Computed values

## Nb2CN in Imm2, No. 44, (100) face, 7.5 Å thick film
PBEsol results
workfunction: 3.6 eV

## MgCdZnO3 in P21/m, No. 11, (100) face, 16.4 Å thick film
r2SCAN results
workfunction: 5.0 eV

## α-quartz SiO2
RPBE results
average volume per atom: 14 A^3/atom
observed: volume 12.58 Å³/atom (diffraction)

## MgHgSeTe in R3m, neutral Se vacancy, 28-atom cell
PBEsol results
mean outward NN displacement Δr around the defect: -0.143 angstrom
maximum host-atom displacement Δr_max: 1.533 angstrom

## epsilon-FeSi-type NiSi, (001) face, 9.0 Å thick film
PBE results
workfunction: 4.7 eV
observed: NiSi (Pnma): work function 4.82 eV

## HfZrPtS6, freestanding sheet
r2SCAN results
ionization potential: 6.7 eV

## Hg3Zn3Se3Te2S in P31m, No. 157
PET-OMAD-S (machine-learned potential) results
transverse elastic wave velocity in the polycrystal: 1.607 km s⁻¹
Debye temperature derived from elastic moduli: 180.1 K

## CaRuO3 in Pnma, (100) surface, 11.1 Å film
r2SCAN results
workfunction: 4.5 eV